{"formula": "orthorhombic GeSiCSn", "sg": "Pmm2", "case": "at 12 GPa", "xc": "r2SCAN meta-GGA", "density of states within about 0.2 eV of the Fermi level [states/eV per atom]": 0.218, "mean Fermi velocity [10⁵ m/s]": 9.388}
{"formula": "cubic PtLiSi", "sg": "F-43m", "case": "+1% biaxial strain in the (001) plane", "xc": "AM05", "lowest optical phonon at the zone centre (negative if imaginary) [cm⁻¹]": 258.6}
{"formula": "monoclinic Li3Co2NiO6", "sg": "C2/m", "case": "+0.8% biaxial strain in the (001) plane", "xc": "DFT-LDA", "density of states within about 0.4 eV of the Fermi level [states/eV per atom]": 0.465, "spin polarisation near the Fermi level [%]": 34.39, "largest spin moment on one atom [μB]": 0.821}
{"formula": "cubic Nb2Cd3Bi4", "sg": "P-43m", "xc": "MACE-MPA-0 (machine-learned potential)", "shear modulus (Hill average) [GPa]": 8.06, "Young's modulus (Hill average) [GPa]": 22.89, "elastic constant C11 [GPa]": 56.55, "elastic constant C12 [GPa]": 42.54, "elastic constant C44 [GPa]": 8.86, "Poisson's ratio (Hill average)": 0.419}
{"formula": "monoclinic ordered Ti0.75Zr0.25N", "sg": "C2/m", "xc": "DFT-LDA", "density of states within about 0.2 eV of the Fermi level [states/eV per atom]": 0.389}
{"formula": "SrNi2Ag3", "sg": "P6/mmm", "case": "-1% biaxial strain in the (0001) plane", "xc": "DFT (PBEsol)", "remark": "doubtful", "density of states within about 0.2 eV of the Fermi level [states/eV per atom]": 0.542}
{"formula": "tetragonal ordered Hf0.5Zr0.5O2", "sg": "P-4m2", "case": "+1.5% biaxial strain in the (001) plane", "xc": "DFT (PBE)", "volume [Å³/atom]": 11.6}
{"formula": "Li2PdP2O7", "sg": "Imma", "case": "+0.75% uniaxial strain along [100]", "lab value": "unstrained Li2PdP2O7 (Imma): volume = 11.42 Å³/atom (diffraction)", "xc": "DFT (PBE)", "volume [Å³/atom]": 13.1}
{"formula": "GaN", "sg": "P63/mmc", "lab value": "GaN (hexagonal, P63mc): static permittivity = 9 (298 K)", "xc": "DFT (PBE)", "remark": "doubtful", "static permittivity": 78.7}
{"formula": "TiVMn", "sg": "Imma", "xc": "MACE-MPA-0 (machine-learned potential)", "shear modulus (Hill average) [GPa]": 65.32, "Young's modulus (Hill average) [GPa]": 175.0, "Poisson's ratio (Hill average)": 0.339, "longitudinal speed of sound in a polycrystal [km/s]": 6.626, "transverse speed of sound in a polycrystal [km/s]": 3.267, "elastic Debye temperature [K]": 454.1}
{"formula": "Ti3InN", "sg": "Pm-3m", "case": "+2.25% uniaxial strain along [110], other dimensions held", "xc": "DFT (PBEsol)", "remark": "without LO-TO splitting", "top optical phonon [cm-1]": 583}
{"formula": "awaruite (FeNi3)", "case": "+1.5% uniaxial strain along [001], other dimensions held", "xc": "SevenNet-0 (machine-learned potential)", "energy relative to the unstrained cell [meV/atom]": 1.830, "uniaxial stress, positive in tension [GPa]": 3.546}
{"formula": "Sr2GaTaO6", "sg": "I4/m", "case": "+1% biaxial strain in the (001) plane", "xc": "PET-OMat-S+D3(BJ) (machine-learned potential)", "energy relative to the unstrained cell [meV/atom]": 1.905, "mean in-plane stress, positive in tension [GPa]": 2.411}
{"formula": "orthorhombic MgAg2", "sg": "Immm", "xc": "DFT (PBEsol)", "volume [Å³/atom]": 17.2}
{"formula": "trigonal Sn5SiGe6", "sg": "P3m1", "case": "-3% biaxial strain in the (11-20) plane", "xc": "SevenNet-0+D3(BJ) (machine-learned potential)", "energy relative to the unstrained cell [meV/atom]": 8.631, "mean in-plane stress, positive in tension [GPa]": -1.579}
{"formula": "rhombohedral Ta2Nb2WC5", "sg": "R-3m", "xc": "PET-OMat-S (machine-learned potential)", "energy of formation [eV/atom]": -0.42}
{"formula": "rhombohedral Y2Sc5N7", "sg": "R-3m", "case": "+3% biaxial strain in the (0001) plane, other dimensions held", "xc": "DFT-LDA", "mean distance to the nearest neighbour [Å]": 2.308, "shortest distance from Y to its first shell of neighbours [Å]": 2.386, "longest distance from Y to its first shell of neighbours [Å]": 2.387}
{"formula": "NiAs-type chromium antimonide", "case": "no spin", "xc": "DFT-LDA", "remark": "doubtful: it includes the strain energy of another functional's geometry", "energy relative to the ferromagnetic start [meV per Cr atom]": 44.25}
{"formula": "cubic CoAl (cobalt aluminide)", "sg": "P2_13", "xc": "DFT (PBE)", "volume [Å³/atom]": 12.2}
{"formula": "CuMnSe2", "sg": "P3m1", "xc": "DFT (PBE)", "volume [Å³/atom]": 22.6}
{"formula": "V2S2SeTe", "sg": "P3m1", "xc": "PBE+D3(BJ)", "energy of formation [eV/atom]": -0.74}
{"formula": "BaSr2Cr2O6", "sg": "I4/mmm", "xc": "PBE+U", "lattice constant a [Å]": 3.980, "lattice constant c [Å]": 20.75}
{"formula": "MgSiAs2", "sg": "Pna21", "xc": "DFT (PBE)", "density [g/cm³]": 3.481, "mean distance to the nearest neighbour [Å]": 2.432, "lattice constant a [Å]": 6.913, "lattice constant b [Å]": 8.377, "lattice constant c [Å]": 6.663, "mean distance from the As site to its 4 nearest neighbours [Å]": 2.510}
{"formula": "tetragonal IrCuAl2", "sg": "P4/mmm", "xc": "MACE-MPA-0 (machine-learned potential)", "elastic constant C44 [GPa]": 98.58, "Poisson's ratio (Hill average)": 0.331, "longitudinal speed of sound in a polycrystal [km/s]": 5.297, "transverse speed of sound in a polycrystal [km/s]": 2.660, "elastic Debye temperature [K]": 374.2}
{"formula": "HfTaMoC3", "sg": "C2/c", "case": "-2% uniaxial strain along [010]", "xc": "PET-MAD-S 1.6 (machine-learned potential)", "volume [Å³/atom]": 11.1}
{"formula": "Sc2InGaSiO8", "sg": "Cm", "xc": "PBE0", "calculated smallest direct gap [eV]": 5.651}
{"formula": "orthorhombic ordered LiCl0.75Br0.25", "sg": "Cmmm", "case": "-3% uniaxial strain along [100]", "xc": "DFT (PBE)", "volume [Å³/atom]": 17.7}
{"formula": "orthorhombic PtNi2GeSi2", "sg": "Pmm2", "case": "at 8 GPa", "xc": "DFT (PBEsol)", "volume [Å³/atom]": 12.4}
{"formula": "rhombohedral BiSb3S6", "sg": "R3m", "xc": "PBE+D3(BJ)", "energy of formation [eV/atom]": -0.37}
{"formula": "rhombohedral Li2ScTaRh4", "sg": "R-3m", "xc": "DFT (PBE)", "volume [Å³/atom]": 14.7}
{"formula": "cubic Bi (bismuth)", "sg": "Im-3m", "case": "at 0.5 GPa", "xc": "WC", "density of states at the Fermi level [states/eV per atom]": 0.643, "mean Fermi velocity [10⁵ m/s]": 13.74}
{"formula": "hexagonal ReSSe", "sg": "P-6m2", "xc": "DFT-LDA", "volume [Å³/atom]": 17.5}